{"compound": "KIrTe2", "space_group": "P-3m1", "method": "Hartree-Fock+SOC", "elastic tensor component C33 [GPa]": 65.83, "elastic tensor component C44 [GPa]": 21.28, "ν (Hill average)": 0.219, "longitudinal sound speed in the polycrystalline material [km s⁻¹]": 3.639, "polycrystalline transverse sound velocity [km s⁻¹]": 2.182, "Θ_D (elastic) [K]": 230.2}
{"compound": "tetragonal AgMnZnAsTe4", "space_group": "I-4", "method": "PBEsol+DMFT", "largest screened d-shell local moment in the paramagnetic phase [μB]": 4.792, "largest instantaneous d-shell moment m_inst [μB]": 4.815}
{"compound": "wurtsalt ZnZrN2", "space_group": "P3m1", "method": "HSE06", "Θ_D (elastic) [K]": 552.5}
{"compound": "cubic MoCu3Te4", "space_group": "P-43m", "method": "r2SCAN", "remark": "doubtful: a missing or small moment may come from starting with too little spin, or none", "density of states N(E) averaged over approximately E_F ± 0.2 eV [states/eV per atom]": 0.792}
{"compound": "hexagonal ScBr2I", "space_group": "P63/mmc", "method": "HSE06", "density of states N(E) averaged over approximately E_F ± 0.2 eV [states/eV per atom]": 0.488}
{"compound": "trigonal zinc sulphide", "space_group": "P3m1", "system": "(10-10) biaxial strain, ε = -2%", "method": "PET-OMAD-S (machine-learned potential)", "E(ε) − E(0) [meV atom⁻¹]": 6.583, "⟨σ_∥⟩ (tension positive) [GPa]": -2.771}
{"compound": "Sr4Sn3O10", "space_group": "I4/mmm", "method": "SevenNet-0 (machine-learned potential)", "ΔH_f [eV/atom]": -2.30}
{"compound": "tetragonal Ru5Pt4Mn", "space_group": "P4/mmm", "method": "PBEsol", "remark": "not the ground state; doubtful", "ΔH_f [eV/atom]": 0.05}
{"compound": "A15 Ti3Ir", "space_group": "Pm-3n", "method": "PBEsol", "density of states N(E) averaged over approximately E_F ± 0.2 eV [states/eV per atom]": 1.348}
{"compound": "monoclinic Co2Pt2NiAl", "space_group": "C2/m", "system": "ε_[001] = -1.5%, uniaxial", "method": "PBEsol", "unit cell dimension a [angstrom]": 8.229, "lattice parameter b [angstrom]": 3.720, "lattice parameter c [angstrom]": 5.137, "theoretical density [g/cm3]": 13.26, "⟨d_NN⟩ [angstrom]": 2.544, "distance from aluminum to the closest atom in its first coordination shell [angstrom]": 2.536}
{"compound": "trigonal Ti3Nb3C4", "space_group": "P3m1", "system": "same cell size and shape as Ti3Cr3C4", "method": "mBEEF", "density of states N(E) averaged over approximately E_F ± 0.2 eV [states/eV per atom]": 0.396}
{"compound": "rhombohedral ScInS2", "space_group": "R-3m", "method": "B1WC", "average volume per atom [A^3/atom]": 21.7}
{"compound": "GaAl2B2Sb5", "space_group": "R3m", "system": "at 4 GPa", "method": "r2SCAN-L", "computed VBM–CBM gap [eV]": 0.00}
{"compound": "Ba3Co", "space_group": "Cmmm", "method": "r2SCAN", "density of states N(E) averaged over approximately E_F ± 0.2 eV [states/eV per atom]": 0.940, "Fermi velocity averaged over the Fermi surface [10⁵ m/s]": 2.763}
{"compound": "monoclinic GaAlO3", "space_group": "P2/m", "method": "HSE06", "computed VBM–CBM gap [eV]": 4.17, "lab value": "GaAlO3 (alloy, R-3c): band gap = 6.45 eV (film, XPS energy-loss onset)"}
{"compound": "tetragonal TaMoRu3Co3", "space_group": "P-4m2", "system": "+2.25% [100]/[001] shear strain", "method": "r2SCAN", "computed VBM–CBM gap [eV]": 0.00}
{"compound": "orthorhombic Sc3S", "space_group": "Cmcm", "system": "ε_[010] = +1.5%, uniaxial", "method": "r2SCAN", "longest Sc bond length in the first coordination shell [angstrom]": 2.795, "⟨ε_⊥⟩ [%]": -0.308}
{"compound": "monoclinic Fe3Co4Pd", "space_group": "Pm", "system": "(001) biaxial strain, ε = -1.5%", "method": "PBEsol", "density of states N(E) averaged over approximately E_F ± 0.2 eV [states/eV per atom]": 0.859, "spin polarization ratio near the Fermi energy [%]": -60.64, "largest single-site spin moment (m_max) [μB]": 2.640, "E(ε) − E(0) [meV atom⁻¹]": 2.230, "⟨σ_∥⟩ (tension positive) [GPa]": -2.073}
{"compound": "Se", "space_group": "Pm-3m", "system": "at 1.5 GPa", "method": "PBEsol", "average volume per atom [A^3/atom]": 21.2, "lab value": "Se (P21/c) at ambient pressure: volume = 29.25 Å³/atom (150 K, diffraction)"}
{"compound": "FeCo2Ni2", "space_group": "R3m", "method": "LDA", "magnetization M [μB per atom]": 1.27}
{"compound": "monoclinic ScNiTiSi2", "space_group": "C2/m", "method": "PET-OMat-S (machine-learned potential)", "ΔH_f [eV/atom]": -0.81}
{"compound": "tetragonal PdCu2Al", "space_group": "P4/mmm", "method": "EAM (force field)", "remark": "doubtful: it relaxed to a cell whose proportions differ from the given one's by over 8%", "arithmetic mean of the Voigt and Reuss shear moduli [GPa]": 31.46, "Hill-averaged Young's modulus [GPa]": 86.49, "elastic tensor component C11 [GPa]": 146.8, "elastic tensor component C12 [GPa]": 96.83, "elastic tensor component C13 [GPa]": 107.2, "elastic tensor component C33 [GPa]": 122.3}
{"compound": "S8O", "space_group": "Pca21", "system": "at 4 GPa", "method": "rev-vdW-DF2", "average volume per atom [A^3/atom]": 19.1, "lab value": "S8O (Pca21) at ambient pressure: volume = 23.66 Å³/atom (diffraction)"}
{"compound": "tetragonal Zr3GeO8", "space_group": "I-42m", "system": "pressurized to 4.5 GPa", "method": "HSE06", "unit cell dimension a [angstrom]": 4.975, "lattice parameter c [angstrom]": 10.37, "theoretical density [g/cm3]": 6.138, "⟨d_NN⟩ [angstrom]": 1.931, "distance from oxygen to the closest atom in its first coordination shell [angstrom]": 1.766, "longest O bond length in the first coordination shell [angstrom]": 2.150, "lab value": "Zr3GeO8 (I-42m) at ambient pressure: a = 5.005, c = 10.452 Å (diffraction)"}